With MACE-MPA-0 (machine-learned potential), we obtain for Pb₂BiPO₆ [P4/mmm, No. 123] a V/N of 14.5 Å3/atom. Calculations on GeSi₃C₄ [Cm, No. 8] ((001) in-plane biaxial strain of -1%) with PBE yield a V/N of 11.2 Å3/atom. Calculations on CsAgF₃ [I4/mcm, No. 140] ((100) in-plane biaxial strain of -3.6%) with PET-OMat-S (machine-learned potential) yield a V/N of 18.3 Å3/atom. Experiment gives unstrained CsAgF3 (I4/mcm) a volume of 17.94 Å³/atom (diffraction). Calculations on Pt with PW91 yield a V/N of 15.7 Å3/atom. As measured, it has a volume of 15.08 Å³/atom (diffraction). Calculations on hexagonal La₂O₃ [P-3m1, No. 164] (-1.5% [1-100] uniaxial strain) with MACE-MPA-0 (machine-learned potential) yield a V/N of 16.5 Å3/atom. Experiment gives unstrained La2O3 (Ia-3) a volume of 18.62 Å³/atom (diffraction). With PET-MAD-S 1.6 (machine-learned potential), we obtain for In₂Al₅As₇ [I-4m2, No. 119] ((110) in-plane biaxial strain of +3%) a V/N of 25.0 Å3/atom. With WC, we obtain for BaPbTi₂O₆ [Amm2, No. 38] a V/N of 12.6 Å3/atom. Calculations on GaAl₃S₄ [I-42m, No. 121] with MACE-MPA-0 (machine-learned potential) yield a V/N of 21.8 Å3/atom. Calculations on Mn₆Pt₅Co [Pmmm, No. 47] with PET-OMat-S (machine-learned potential) yield a V/N of 14.5 Å3/atom. With PBEsol, we obtain for Mn₅Cu₃ [I4/mmm, No. 139] (remark: not the ground state; doubtful) a V/N of 11.4 Å3/atom. Calculations on AlMoCo₆ [P-6m2, No. 187] ((11-20) in-plane biaxial strain of +0.8%) with EAM (force field) yield a V/N of 12.4 Å3/atom. With MACE-MPA-0 (machine-learned potential), we obtain for Y₂TaNbO₈ [C2, No. 5] ((010) in-plane biaxial strain of +1.5%) a V/N of 13.0 Å3/atom. With r²SCAN, we obtain for Mg₃Zn₅S₈ [Pm, No. 6] a V/N of 20.7 Å3/atom. With rigid-ion Morse (force field), we obtain for MgZn2O3 [P-3m1] a V/N of 9.2 Å3/atom. With LDA, we obtain for CsO [Immm, No. 71] (pressurized to 1 GPa) a V/N of 23.0 Å3/atom. In experiments on CsO (Immm) at ambient pressure, the volume is 26.11 Å³/atom (diffraction). With rev-vdW-DF2, we obtain for Pt₅SSe₆Te₃ [P3m1, No. 156] ((0001) in-plane biaxial strain of +0.5%) a V/N of 21.6 Å3/atom.